Within PBEsol, KSnAs (space group P63/mmc) (on the lattice of KZnAs) is found to have a calculated band gap of 0.00 eV. As measured, unstrained KSnAs (P63mc) has a band gap of 0.65 eV (powder, diffuse reflectance).
Within GW (G0W0 from PBE), zinc blende InP is found to have a calculated band gap of 1.03 eV. Measurements on it find a band gap of 1.35 eV (cubic (-43m)).
Within PBEsol, AlAsO$_{4}$ (space group #82) (ε_[001] = -2%, uniaxial) is found to have a calculated band gap of 4.40 eV.
LaAlO3 (space group Imma) (at 4.5 GPa) was studied in PBE, where its calculated band gap equals 3.80 eV. Experiment gives LaAlO3 (amorphous) at ambient pressure a band gap of 5.6 eV.
BiSbSTe$_{2}$ (space group #160) (+2% (0001) biaxial strain) was studied in LDA, where its calculated band gap equals 0.35 eV.
ordered Si$_{0.5}$Sn$_{0.5}$ (space group #186) was studied in GW (G0W0 from PBE), where its calculated band gap equals 0.57 eV.
ordered CsTa0.5Nb0.5S3 (space group Fm-3m) was studied in PBE, where its calculated band gap equals 0.00 eV.
RuCo$_{4}$Ni$_{2}$ (space group #8) (-1.6% (010) biaxial strain) was studied in PBEsol, where its calculated band gap equals 0.00 eV.
ScNbO$_{4}$ (space group #115) (under 9 GPa) was studied in rSCAN, where its calculated band gap equals 2.24 eV. In the lab, ScNbO4 (monoclinic wolframite-type, P2/c) at ambient pressure shows a band gap of 4.8 eV (powder, UV-vis diffuse reflectance).
CaHoPd2 (space group Fm-3m) (+1.5% biaxial strain in the (001) plane) was studied in PBEsol (remark: not the ground state), where its calculated band gap equals 0.00 eV.
Within PBEsol0, chalcopyrite CuAlS$_{2}$ (space group #122) is found to have a calculated band gap of 3.72 eV. As measured, CuAlS2 (I-42d) has a band gap of 3.49 eV (chalcopyrite, 300 K, direct, electroreflectance).
Within WC, Mg$_{3}$P$_{2}$ (space group #224) is found to have a calculated band gap of 1.00 eV. In experiments on Mg3P2 (Ia-3), the band gap is 1.6 eV (approximate value).
Fe2Co21B6 (space group Fm-3m) was studied in PBEsol, where its calculated band gap equals 0.00 eV.
Within revPBE+D3(BJ), Sb2Te3 (space group R-3m) (-1.5% biaxial strain in the (0001) plane) is found to have a calculated band gap of 0.00 eV. Experiment gives unstrained Sb2Te3 (layered quintuple-layer structure, R-3m) a band gap of 0.2 eV (scanning tunneling spectroscopy).
ZrTaSe$_{4}$ (space group #164) was studied in PBE+D3(BJ), where its calculated band gap equals 0.00 eV.
Within r2SCAN, Ta$_{3}$W$_{2}$C$_{5}$ (space group #71) (+1% (001) biaxial strain, out-of-plane dimension fixed) is found to have a calculated band gap of 0.00 eV.